Simulation summary

6H-SrMnO3 (P63/mmc) by HSE06 → calculated E$_{gap}$ 3.0 eV; vs measured: SrMnO3 (4H hexagonal perovskite, P63/mmc): band gap 2.5 eV (film, UV-Vis transmission)
RbRhUSe3 (Cmcm) by HSE06 → calculated E$_{gap}$ 0.0 eV
La2YMnS5 (Cmc21) by HSE06 → calculated E$_{gap}$ 0.0 eV
CoFeSe$_{4}$ (#14) by HSE06 → calculated E$_{gap}$ 0.1 eV
Ba$_{4}$O$_{12}$Ru$_{3}$Yb (#8) by HSE06 → calculated E$_{gap}$ 1.5 eV
F$_{3}$RbSn (#14) by r2SCAN → calculated E$_{gap}$ 4.0 eV
CdMgP$_{2}$Yb (#156) by r2SCAN → calculated E$_{gap}$ 0.1 eV
RbNaO (P4/nmm) by GW (G0W0@r²SCAN) → calculated E$_{gap}$ 4.6 eV
ClCs$_{2}$I$_{5}$Pa (#107) by HSE06 → calculated E$_{gap}$ 3.2 eV
Zr2Ru3Sb2 (R3m) by r2SCAN → calculated E$_{gap}$ 0.8 eV
P$_{4}$Pd$_{6}$Y (#187) by r2SCAN → calculated E$_{gap}$ 0.0 eV
Cl$_{6}$PaTl (#148) by HSE06 → calculated E$_{gap}$ 3.6 eV